Cd2Fe3Si in R-3m, biaxial ε∥ = +0.8%, (0001) plane by LDA => DOS within ~0.2 eV of EF 0.802 states/eV per atom, spin polarization around the Fermi energy -51.73 %, largest local magnetic moment (spin contribution) 1.778 μ_B, energy relative to the unstrained structure 1.369 meV/atom, average in-plane stress (σxx + σyy)/2 (tensile > 0) 2.252 GPa
La2Pd2PAsO2 in P4mm by r2SCAN => volume per atom 18.3 Å^3/atom
MgMn2Au3 in P4/mmm by HSE06 (remark: not the ground state) => theoretical band gap 0.00 eV
In2Ga2NAs3 in Cm by PET-OMAD-S (machine-learned potential) => ΔHf -0.15 eV/atom
Pt3Cd in R-3m by PET-OMAD-S (machine-learned potential) => highest Gamma-point phonon wavenumber of the calculated cell 188.1 cm-1
InGaAlBSb4 in Pm by r2SCAN => DOS within ~0.4 eV of EF 0.062 states/eV per atom, highest Gamma-point phonon wavenumber of the calculated cell 486.0 cm-1, energy of mixing ΔE_mix (reference states: InGaAl2Sb4 and InGaB2Sb4, both in space group Amm2) 36.25 meV/atom
AsSbSeTe2 in C2/m by r2SCAN+D3(BJ) => volume per atom 28.7 Å^3/atom
CsKH2S2 in Pm by PBEsol => volume per atom 26.5 Å^3/atom
SrZnO2 in R-3m by HSE06 => theoretical smallest direct gap 4.419 eV [expt.: SrZnO2 (Pnma): band gap 3.95 eV (nanostructure, optical absorption edge)]
Ba3Ti2Se6 in I4/mmm, at the lattice parameters of Ba3Ti2S6 by HSE06 => DOS within ~0.4 eV of EF 0.479 states/eV per atom
TiSiC2 in P-4m2, uniaxially strained by -1% along [110] by HSE06 => theoretical band gap 1.62 eV
CdHg2S2Se in R3m by HSE06 => theoretical band gap 0.63 eV
Mg2ScZn in P4mm by SCAN+rVV10 => DOS within ~0.2 eV of EF 0.747 states/eV per atom
MgAl2Se4 in I-42m by r2SCAN => ΔHf -1.15 eV/atom
Al3NP2 in Imm2 by r2SCAN => volume per atom 16.5 Å^3/atom
CsK2Bi in Fm-3m by PBEsol => volume per atom 41.2 Å^3/atom
InS in R3m by PBEsol on HSE06 bands + spin-orbit coupling => orientation-averaged electron mobility at 300 K 591.0 cm²/(V s), electron mobility in the ab plane at 300 K 532.7 cm²/(V s), electron mobility μe in the c direction at 300 K 707.5 cm²/(V s), electron mobility at 300 K averaged over directions in the strained plane 532.7 cm²/(V s), mobility of electrons along the normal to the strained plane at T = 300 K 707.5 cm²/(V s), direction-averaged hole drift mobility at 300 K 77.48 cm²/(V s) [expt.: InS (Pnnm): electron mobility 50 cm²/(V s) (single crystal, 295 K, Hall mobility, Hall effect)]
Tl2HfZrS4Cl2 in Pm by HISS => S-wave velocity of the polycrystalline material 1.503 km s⁻¹, Debye temperature (elastic) 167.2 K
Cs2KMoF6 in Fm-3m by HSEsol => highest Gamma-point phonon wavenumber of the calculated cell 544.1 cm-1, largest local magnetic moment (spin contribution) 1.949 μ_B
V2BC in Amm2, on the lattice of Ti2BC by PBEsol => DOS within ~0.2 eV of EF 0.611 states/eV per atom, average band velocity magnitude at EF 3.448 10⁵ m/s
Tl2PdHgBr6 in C2/m by PBEsol => conduction-band effective mass 1.29 m0
Ba3BrCl5 in Amm2 by PET-OMat-S (machine-learned potential) => volume per atom 32.1 Å^3/atom
Ti2PtNiSi2 in Pmn21, on the lattice of Ti2PtPdSi2 by TASK (remark: doubtful: the average over energy may be far from the value at the Fermi level itself, and can even change the other way) => DOS within ~0.4 eV of EF 0.413 states/eV per atom
ScAgZnAl in F-43m by LDA => ΔHf -0.39 eV/atom
Sr2YScPt4Zn2 in C222 by LDA => DOS within ~0.2 eV of EF 0.460 states/eV per atom
Y4C2SbAs in P-6m2 by PBEsol (remark: without LO-TO splitting) => highest-frequency Γ mode without LO–TO splitting 486 cm-1
Ti3MoIr2 in Cmmm, +1% biaxial strain in the (001) plane, other dimensions held by PBEsol (remark: without LO-TO splitting) => highest-frequency Γ mode without LO–TO splitting 284 cm-1
InPS in P21/m by PBEsol => calculated density 4.930 g/cc, average distance from each atom to its closest neighbor 2.505 Å, a 3.916 Å, unit-cell edge length b 3.662 Å, c lattice constant 8.370 Å, β angle of the conventional unit cell 93.72 °
MgAgZn2 in P4/mmm by LDA => DOS within ~0.2 eV of EF 0.308 states/eV per atom, average band velocity magnitude at EF 11.45 10⁵ m/s
LaYGaAl in F-43m by PBEsol (remark: without LO-TO splitting) => highest-frequency Γ mode without LO–TO splitting 234 cm-1
Cs2GeCl6 in Fm-3m by r2SCAN+D3(BJ)-ATM => highest Gamma-point phonon wavenumber of the calculated cell 301.5 cm-1
AlB2-type ZrB2, uniaxially strained by -2.4% along [1-100] by LDA => DOS within ~0.2 eV of EF 0.093 states/eV per atom, energy relative to the unstrained structure 10.61 meV/atom, uniaxial tensile stress (negative in compression) -14.48 GPa